DFT results

β-ZnP2 was studied in HSE, where its computed minimum direct band gap equals 1.44 eV and its computed E_gap with SO coupling equals 1.44 eV. Experimentally, ZnP2 (P21/c) has a band gap of 1.6 eV (beta, monoclinic, exciton optical spectroscopy). Within HSE, Rb3Y2UTe6 in C2/m is found to have a computed minimum direct band gap of 1.44 eV. Within HSE, BaBiAuSe3 in P21/m is found to have a computed minimum direct band gap of 1.30 eV, a computed E_gap with SO coupling of 0.59 eV and a computed lowest direct bandgap including spin-orbit interaction of 0.66 eV. Rb3Fr2AtO6 in #12 was studied in r²SCAN, where its computed minimum direct band gap equals 1.45 eV, its computed E_gap with SO coupling equals 1.49 eV and its computed lowest direct bandgap including spin-orbit interaction equals 1.49 eV. C7H5BrCl2O2 in #2 was studied in r²SCAN+rVV10, where its computed minimum direct band gap equals 3.31 eV. Ag3P2O8 in #14 was studied in HSE, where its computed minimum direct band gap equals 1.58 eV. Within r²SCAN, AuRb2BrF8 in #71 is found to have a computed minimum direct band gap of 2.67 eV and a computed E_gap with SO coupling of 2.69 eV. AlTeS3 in P21/c was studied in HSE, where its computed minimum direct band gap equals 0.78 eV, its computed E_gap with SO coupling equals 0.74 eV and its computed lowest direct bandgap including spin-orbit interaction equals 0.76 eV. TiPN3 in P-1 was studied in r²SCAN, where its computed minimum direct band gap equals 1.32 eV. MgCeRbTe3 in #63 was studied in HSE, where its computed minimum direct band gap equals 2.65 eV. Cs3AsCl6 in #14 was studied in r²SCAN+rVV10, where its computed minimum direct band gap equals 3.79 eV. CdB3O3(OH)5·H2O in #2 was studied in HSE, where its computed minimum direct band gap equals 6.45 eV and its computed E_gap with SO coupling equals 6.39 eV.